Computed values

formula	space group	case	method	remark	result	experiment
InCdSbSe	R3m, No. 160	-	revTPSS	doubtful: it includes the strain energy of another functional's geometry	energy of formation -0.26 eV per atom	-
Zr2PtPd	Cmmm	-	SCAN	doubtful: it includes the strain energy of another functional's geometry	energy of formation -0.94 eV per atom	-
SnPb3MgS5	R3m, No. 160	-1.2% uniaxial strain along [0001]	PBE0-1/3	-	theoretical smallest direct gap 1.591 eV; energy relative to the unstrained cell 0.759 meV/atom; uniaxial stress, positive in tension -0.830 GPa	-
Sn2Al3RhZr3	P-62m, No. 189	-	PET-OMat-S (machine-learned potential)	-	elastic constant C44 66.56 GPa; Poisson's ratio (Hill average) 0.301; longitudinal speed of sound in a polycrystal 5.063 km/s; transverse speed of sound in a polycrystal 2.702 km/s; elastic Debye temperature 333.1 K	-
white tin (Sn)	-	+0.5% uniaxial strain along [001]	HSE06	-	volume 27.4 Å³ per atom	unstrained Sn (I41/amd): volume 27.06 Å³/atom (298 K, diffraction)
ordered Ga0.25Al0.75As0.5P0.25Sb0.25	Pm, No. 6	-	r2SCAN+rVV10	-	theoretical band gap 0.56 eV	-
InB3P2Sb2	P3m1, No. 156	-	PBEsol	-	volume 17.8 Å³ per atom	-
In2Al4AsP3Sb2	C2	-	PBEsol	-	lowest optical phonon at the zone centre (negative if imaginary) 49.29 cm⁻¹	-
PbSi2Ge3	P3m1, No. 156	-	LDA	-	volume 23.1 Å³ per atom	-
RhZrMg	P4/nmm, No. 129	-	PBEsol	-	bulk modulus 89 GPa	-
ZrNa2Br6	Fm-3m, No. 225	-	r²SCAN	-	energy of formation -1.72 eV per atom	-
Ga4CN2O	I-42m	-	PBEsol	-	volume 11.8 Å³ per atom	-
ZnSrO2	Pnma, No. 62	at 8 GPa	PET-MAD-S 1.6+D3(BJ) (machine-learned potential)	without LO-TO splitting	top optical phonon 626 cm⁻¹	-
AlNi2Zr2Sb	I-42d, No. 122	-	r²SCAN	-	energy of formation -0.77 eV per atom	-
ordered In0.5Al1.5NAs	P3m1, No. 156	+1.2% shear strain between [1-100] and [11-20]	PBEsol+D3(BJ)	-	density of states within about 0.2 eV of the Fermi level 0.075 states/eV per atom	-
AlGa5P4As2	P3m1, No. 156	-	PBEsol	-	energy of formation -0.24 eV per atom	-